| compound | space group | case | lab value | method | remark | highest optical phonon frequency at Γ [cm-1] |
|---|---|---|---|---|---|---|
| hexagonal Y2O3 | P-3m1 | +5.4% shear strain between [0001] and [11-20] | unstrained Y2O3 (Ia-3): highest zone-centre phonon 592 cm⁻¹ (powder, Raman) | r²SCAN | without LO-TO splitting | 518 |
| GaAl2As2Bi | Cm | - | - | r²SCAN | without LO-TO splitting | 353 |
| Pb2CdSnTe4 | P4mm | - | - | PET-OMAD-S (machine-learned potential) | without LO-TO splitting | 114 |
| Sr2Fe2OS2Br2 | I4/mmm | - | - | r²SCAN | without LO-TO splitting | 319 |
| Sc3Ni2Zn | P4/mmm | - | - | r²SCAN | without LO-TO splitting | 269 |
| FeS | P63/mmc | - | - | HSE06 | without LO-TO splitting | 378 |
| Cs2TiBr6 | Fm-3m | - | - | PBEsol | without LO-TO splitting | 249 |
| YSc2Ga2N5 | R-3m | - | - | PET-OMAD-S (machine-learned potential) | without LO-TO splitting | 657 |
| ZrW2S5Se | Cm | at 4.5 GPa | - | GFN1-xTB (tight binding) | without LO-TO splitting | 429 |
| In5GaSb6 | C222 | - | - | r²SCAN | without LO-TO splitting | 198 |
| TaVNi6 | Cmmm | +3% uniaxial strain along [100], other dimensions held | - | PBEsol | without LO-TO splitting | 275 |
| ZrNbAs | I4/mmm | - | - | HSE06 | without LO-TO splitting | 289 |
| Rb2LaBiS4 | P2/m | at 4 GPa | - | r²SCAN | without LO-TO splitting | 277 |
| HfCuGe | P63/mmc | - | - | HISS | without LO-TO splitting | 273 |
| Ir2Mg3 | P-3m1 | - | - | r²SCAN | without LO-TO splitting | 346 |
| In4AlP4As | Imm2 | +3% biaxial strain in the (010) plane | - | r²SCAN | without LO-TO splitting | 379 |
| Lu4S4TeSe | C2/m | - | - | r²SCAN | without LO-TO splitting | 334 |
| Ag2CdSnSTe3 | Cm | -2% uniaxial strain along [010] | - | PET-OMat-S (machine-learned potential) | without LO-TO splitting | 271 |
| Li4AgAu3Te4 | C2/m | - | - | r²SCAN | doubtful: it relaxed to a cell whose proportions differ from the given one's by over 8%; without LO-TO splitting | 305 |
| ZnSnSb2 | I-42d | -1% uniaxial strain along [110] | - | r²SCAN | without LO-TO splitting | 202 |
| AlInGa2S4Se2 | P1 | +0.8% uniaxial strain along [010] | - | r²SCAN | without LO-TO splitting | 430 |
| TaWMo2As4 | Amm2 | - | - | PBEsol | without LO-TO splitting | 286 |
| ordered CuGa0.5Al1.5 | P-4m2 | - | - | MACE-MPA-0 (machine-learned potential) | without LO-TO splitting | 281 |
| CdCuOS | P4/nmm | -0.75% biaxial strain in the (100) plane | - | SevenNet-0 (machine-learned potential) | without LO-TO splitting | 521 |
| Mg3Te2Cl2 | I213 | - | - | PBEsol+D3 | without LO-TO splitting | 344 |
| Ga2In3As3Sb2 | Imm2 | - | - | r²SCAN | without LO-TO splitting | 241 |
| Y3CoZn2 | P4/mmm | - | - | r²SCAN | without LO-TO splitting | 176 |
| CdZn7Se2Te6 | Pmm2 | +1.6% biaxial strain in the (010) plane, other dimensions held | - | PBEsol | without LO-TO splitting | 198 |
| HfZr2Pt3Sn3 | Amm2 | on the lattice of HfZr2Pt3Zn3 | - | PBEsol | without LO-TO splitting | 254 |
| Zn2Sc6O | Fm-3m | on the lattice of Mg2Sc6O | - | r²SCAN | without LO-TO splitting | 354 |
| Ag2HgSiS2Se2 | Fmm2 | - | - | r²SCAN | without LO-TO splitting | 480 |
| Ge9Si5 | R3m | - | - | PET-OMAD-S (machine-learned potential) | without LO-TO splitting | 459 |